Computed values

NbVW (Cmme)
functional: r2SCAN
states at Fermi level with spin-orbit coupling: 0.93 per eV per atom
cohesive energy with spin-orbit coupling: 6.21 eV/atom

Na2Ca2C3O9 (Amm2)
functional: r2SCAN
electron density of states mass: 0.75 m_e
effective density of conduction states at 300 K: 1.6e+19 per cm³
distance to the next conduction band: 0.55 eV
hole mass: 3.0 m_e
hole density of states mass: 3.5 m_e
effective density of valence states at 300 K: 1.6e+20 per cm³

IrNi3La2Si4 (P-4m2)
functional: r2SCAN
states at the Fermi level: 0.47 per eV per atom

InNi4Mg3 (P4/mmm)
functional: r2SCAN
volume: 14.1 Å³ per atom

C9H7NO4Zn (C2/c)
functional: r²SCAN+rVV10
elastic constant (C46): 6.8 GPa

MoCs3F7 (P4/mbm)
functional: r²SCAN+U
hole mass (along c): 31 m_e

C12H18O5 (P-1)
functional: r²SCAN+rVV10
volume: 7.9 Å³ per atom

Cu5Pd6Ge (Immm)
functional: r2SCAN
mean Bader basin volume (Pd): 15.6 Å³
mean Bader basin volume (Cu): 11.0 Å³
mean Bader basin volume (Ge): 12.2 Å³

rutile-type palladium(II) fluoride (P42/mnm)
functional: r²SCAN shifted to the HSE06 gap
refractive index at 589 nm (across c): 2.03
refractive index at 589 nm (along c): 1.94

cobalt(II) fluorosulfate (P-3)
functional: HSE06
sizes of the largest moments within atomic spheres (Co): 2.67 μB

Zr6Hf5Sc (Cmmm)
functional: r2SCAN
resistivity times mean free path along worst axis: 10.4 ×10⁻¹⁶ Ω m²

1T-niobium diselenide
functional: r²SCAN+rVV10
field gradient Vzz (Nb): -7.64 ×10²¹ V/m²
field gradient's asymmetry (Nb): 0.00
quadrupole coupling size (Nb): 59.1 MHz
highest NQR line (Nb): 9.85 MHz
field gradient Vzz (Se): -3.53 ×10²¹ V/m²
field gradient's asymmetry (Se): 0.00
experiment: NbSe2 (P63/mmc): quadrupole coupling = 62 MHz (for Nb, roughly, for ⁹³Nb, above the charge-density-wave transition, by nuclear magnetic resonance)